DFT results

Cu3WO6 (Pa-3) / HSE / calculated band gap: 3.5 eV
Ag1 Cs1 Hf1 S1 Se2 (Pnma, no. 62) / DD-RSH-CAM with spin-orbit coupling / calculated excess of the least direct gap over the band gap by DD-RSH-CAM: 0.00 eV
Cu1 O6 Sr4 (C2/c, no. 15) / HSE / calculated least direct gap: 1.34 eV
Ba12TiO8(O2)6 (P-4), (001) surface / r²SCAN (remark: from the mean of two faces 0.8 eV apart; the crystal distorts in a learned potential) / semilocal electron affinity: 0.43 eV / semilocal ionisation energy: 2.69 eV
C1 Pb2 Zr2 (P-3m1, no. 164) / r²SCAN / density: 8.92 g/cm³ / cohesive energy: 5.42 eV/atom / states at Fermi level: 0.751 per eV per atom
As7 Na2 Te12 (C2/m, no. 12), compare: mixture / PBEsol against the same mixture relaxed again / energy in PBEsol above the mixture of its competing phases: 38 meV per atom
Ir1 Zr1 (Cmcm, no. 63) / r²SCAN / density: 12.86 g/cm³ / energy above competing phases: -124 meV/atom / cohesive energy: 7.38 eV/atom / states at Fermi level: 0.33 per eV per atom
U3Zr4P8 (R-3m), (01-12) surface / r²SCAN / surface energy: 0.9 J/m2
sillenite-type Bi12AlO20 / r²SCAN / formation energy: -1.4 eV/atom
As1 Ge31 Mo1 Si16 Sn15 (P1, no. 1) / HSE / calculated band gap: 0.7 eV
Cu2 Se1 Si1 Te2(100) slab (Cmc21, no. 36) / r2SCAN+rVV10 / ionization potential: 4.7 eV
LiGdSiO4 (Pnma), interstitial H / r²SCAN / binding energy of one added H atom: -2.40 eV / volume that one added H atom takes up: 7.0 Å³ / change of the cell's net moment with one H atom added: 1 μB
PdCl2 (Pnnm) / HSE / calculated band gap: 2.7 eV
Mg1 Mo1 N2 (P-6m2, no. 187) / HSE / calculated least direct gap: 1.68 eV / calculated band gap with spin-orbit coupling: 0.74 eV
Pd27 Rh3 Y10 (I4, no. 79) / r²SCAN / shear modulus: 56 GPa / Young's modulus: 149 GPa
Cr2VBO6 (P-1) / HSE / calculated band gap: 2.9 eV
In3Hf6N4 (P-6m2) / r²SCAN / calculated band gap: 0.0 eV
As1 B2 P1(112) slab (P-4m2, no. 115) / r2SCAN+rVV10 / surface energy: 2.0 J/m2
Al2 Ca2 N4 Sr1 (C2, no. 5) / r²SCAN / formation energy: -1.3 eV/atom
Al1 Ga1 O3 (R3c, no. 161), neutral missing O atom / r2SCAN with the RPA's correction / energy of a vacancy of O with the RPA's correction: 6.02 eV
Ni12Cu5Zn5InTe2 (P4/mmm) / r²SCAN / magnetic moment: 0.0 μB/atom
Al1 Hf2 Pd1 Pt1 Sb1 (R3m, no. 160), neutral missing Pt atom, under platinum-rich conditions / r²SCAN / formation energy: 4.5 eV
La1 O4 Ti1 Tl1 (P4/nmm, no. 129) / r2SCAN+rVV10 / density: 7.26 g/cm³ / energy above competing phases: 27 meV/atom / cohesive energy: 6.28 eV/atom
Ba1 Hf1 O9 Si3 (P-6c2, no. 188) / r²SCAN / density: 4.54 g/cm³ / energy above competing phases: -19 meV/atom / cohesive energy: 6.73 eV/atom
KMg12O10F5 (P4/mmm) / r²SCAN / bulk modulus: 127 GPa
thorium(IV) nitride (R-3m, no. 166) / r2SCAN+rVV10 / volume: 17 Å³/atom [experiment: volume = 16.96 Å³/atom (diffraction)]
Ag1 F4 Na3 Sr4 Te4 (P-42m, no. 111) / r2SCAN+rVV10 / volume: 24 Å³/atom
Zr4Ge3 (I-43d) / r²SCAN / formation energy: -0.8 eV/atom
Bi2 Ge1 O8 Te1 (C2, no. 5) / r²SCAN / bulk modulus: 132 GPa
Cs7Zn12InSe16 (P1) / HSE / calculated band gap with spin-orbit coupling: 3.20 eV
Pt1 Te5 (P2/m, no. 10) / r2SCAN+rVV10 / bulk modulus: 41 GPa
Ba1 S1 Sb1 Th1 (R3m, no. 160) / r2SCAN+rVV10 / density: 6.81 g/cm³ / energy above competing phases: 90 meV/atom / cohesive energy: 5.29 eV/atom / states at Fermi level: 0.58 per eV per atom